PBEsol run on trigonal AlB₂N₃ [P3m1] finished: computed electronic band gap = 2.83 eV
SOGGA11-X run on monoclinic Sr₂HfPtO₆ [C2/m], biaxially strained by +1.5% in the (001) plane finished: computed electronic band gap = 5.76 eV
HSE06 run on SnGeSi6 [P-42m] finished: computed electronic band gap = 0.70 eV
HISS+SOC run on trigonal InGaTe [P3m1] finished: computed electronic band gap = 0.00 eV
evGW@r2SCAN run on orthorhombic BeZnSe₂ [Pmc2₁] finished: computed electronic band gap = 4.20 eV
HISS+SOC run on orthorhombic ordered YFe₂Si₁.₅Ge₀.₅ [Amm2], biaxially strained by +1.2% in the (001) plane finished: computed electronic band gap = 0.00 eV
r2SCAN run on hexagonal TiCoSi [P6̄2m], +1.2% [112̄0] uniaxial strain finished: computed electronic band gap = 0.00 eV
PBEsol run on MgZnSeS [Pna21] finished: computed electronic band gap = 2.33 eV
LDA run on monoclinic ordered Si₁.₅Ge₀.₅C₃ [Cm], biaxially strained by -1.5% in the (100) plane finished: computed electronic band gap = 0.65 eV
SG4 run on cubic ordered CoSi₀.₇₅Ge₁.₂₅ [P4̄3m] finished: computed electronic band gap = 0.00 eV
LDA+SOC run on MnAl2 [P6/mmm] (remark: not the ground state) finished: computed electronic band gap = 0.00 eV
M06-2X run on trigonal In₆As₅Sb [P3m1] finished: computed electronic band gap = 2.31 eV
HSE06 run on orthorhombic CuSn₃O₄ [Amm2], same cell size and shape as CdSn₃O₄ finished: computed electronic band gap = 0.00 eV
r2SCAN run on K2TlTaSe4 [I-42m] finished: computed electronic band gap = 2.44 eV
HSE06 run on orthorhombic Ba₂MnO₃ [Immm] finished: computed electronic band gap = 0.00 eV
HSE06@PBE run on Cs2PdF6 [Fm-3m] finished: computed electronic band gap = 4.48 eV
M08-SO run on triclinic NaInP₂Se₃S₃ [P1], same cell size and shape as NaAlP₂Se₃S₃ finished: computed electronic band gap = 4.55 eV
r2SCAN run on monoclinic Ga₂Al₃BN₂As₄ [Cm] finished: computed electronic band gap = 0.00 eV
TASK run on orthorhombic MgZnSnO₄ [Imma] finished: computed electronic band gap = 3.82 eV
LDA run on L10 NiFe, biaxially strained by +1.5% in the (110) plane finished: computed electronic band gap = 0.00 eV
HSE06 run on tetragonal ordered Ta₀.₅Nb₁.₅WZn [I4mm] finished: computed electronic band gap = 0.00 eV
HSE06 run on cubic ordered Ca₃Si₀.₅Ge₀.₅O [Fm3̄m] finished: computed electronic band gap = 0.48 eV [measured: Ca3Si0.5Ge0.5O (alloy, Pnma): band gap = 0.84 eV (diffuse reflectance)]
rVV10 run on trigonal Sr₂CdI₆ [P3̄1m], at 1.5 GPa finished: computed electronic band gap = 1.82 eV
HSE06 run on Ni2In-type strontium fluoride finished: computed electronic band gap = 8.15 eV